DFT results

In experiments on InNbO4 (P2/c), the highest zone-centre phonon is 817 cm⁻¹ (powder, Raman spectroscopy).
Task: estimate the PBEsol result for orthorhombic InNbO4 [#63] (remark: without LO-TO splitting).
Answer: highest zone-center phonon 890 cm-1

Q: What does Tersoff (force field) give for monoclinic Si3C [#12] (+0.75% (001) biaxial strain) (remark: without LO-TO splitting)?
A: The highest zone-center phonon is 1148 cm-1.

Task: estimate the PBEsol result for YAg [P63/mmc] (remark: without LO-TO splitting).
Answer: highest zone-center phonon 143 cm-1

Task: estimate the PET-OMat-S (machine-learned potential) result for ScRhFeCd [F-43m] (remark: without LO-TO splitting).
Answer: highest zone-center phonon 206 cm-1

Q: What does PBEsol give for hexagonal VIrRh [#194] (remark: without LO-TO splitting)?
A: The highest zone-center phonon is 289 cm-1.

Q: What does rev-vdW-DF2 give for rhombohedral CuInTe2 [#160] (remark: without LO-TO splitting)?
A: The highest zone-center phonon is 178 cm-1.

Q: What does r²SCAN give for monoclinic ZrMo2O8 [#15] (ε_[100] = -2%, uniaxial) (remark: without LO-TO splitting)?
A: The highest zone-center phonon is 1030 cm-1.

Experimentally, BeO (bromellite, P63mc) has a highest zone-centre phonon of 1097 cm⁻¹ (Raman).
Q: What does PET-OMAD-S (machine-learned potential) give for β-BeO (remark: without LO-TO splitting)?
A: The highest zone-center phonon is 962 cm-1.

Q: What does PET-OMAD-S (machine-learned potential) give for rhombohedral ordered Mg0.2Cd0.8Se [#160] ((0001) in-plane biaxial strain of +2.4%, no out-of-plane cell relaxation) (remark: without LO-TO splitting)?
A: The highest zone-center phonon is 274 cm-1.

Q: What does MACE-MPA-0 (machine-learned potential) give for HfZr2Ru3 [P4/mmm] (-1.5% uniaxial strain along [001]) (remark: without LO-TO splitting)?
A: The highest zone-center phonon is 246 cm-1.

Q: What does PET-OMat-S (machine-learned potential) give for BeZn4S3Te2 [R3m] (-1% biaxial strain in the (10-10) plane) (remark: without LO-TO splitting)?
A: The highest zone-center phonon is 500 cm-1.

Q: What does PBEsol give for Sn2Ge2STe3 [R3m] (+1.5% biaxial strain in the (0001) plane) (remark: without LO-TO splitting)?
A: The highest zone-center phonon is 195 cm-1.

Q: What does LDA give for monoclinic Sn2S3 [#12] (remark: without LO-TO splitting)?
A: The highest zone-center phonon is 292 cm-1.

Q: What does PBEsol give for orthorhombic ordered In0.25Al0.75N [#38] (remark: without LO-TO splitting)?
A: The highest zone-center phonon is 738 cm-1.

Q: What does SevenNet-0 (machine-learned potential) give for tetragonal Sc2CrAuC [#123] (pressure: 4 GPa) (remark: without LO-TO splitting)?
A: The highest zone-center phonon is 614 cm-1.

Q: What does r²SCAN give for rhombohedral Cs2Rb2BeAsP [#160] (remark: without LO-TO splitting)?
A: The highest zone-center phonon is 828 cm-1.

Task: estimate the PBEsol result for LuHfTaO6 [P42nm] (remark: without LO-TO splitting).
Answer: highest zone-center phonon 814 cm-1

Task: estimate the HSE06 result for cubic Rh2CuGa [#225] (remark: without LO-TO splitting).
Answer: highest zone-center phonon 236 cm-1

Task: estimate the PBEsol result for defect chalcopyrite CdAl2Te4 (remark: without LO-TO splitting).
Answer: highest zone-center phonon 326 cm-1

Q: What does LDA give for B19 WIr [#51] (+1.6% (001) biaxial strain) (remark: without LO-TO splitting)?
A: The highest zone-center phonon is 192 cm-1.

Task: estimate the r²SCAN result for orthorhombic Ge2Sn4SiC [#38] (ε_[100] = -0.8%, uniaxial) (remark: without LO-TO splitting).
Answer: highest zone-center phonon 488 cm-1

Q: What does LDA give for orthorhombic NiTe2 [#58] (remark: without LO-TO splitting)?
A: The highest zone-center phonon is 207 cm-1.

Task: estimate the PBEsol result for Mg3V2O8 [Cmce] (+0.5% biaxial strain in the (001) plane) (remark: without LO-TO splitting).
Answer: highest zone-center phonon 907 cm-1

Q: What does PET-MAD-S 1.6 (machine-learned potential) give for rhombohedral ordered Cd0.25Hg0.75S [#160] (pressure: 0.5 GPa) (remark: without LO-TO splitting)?
A: The highest zone-center phonon is 289 cm-1.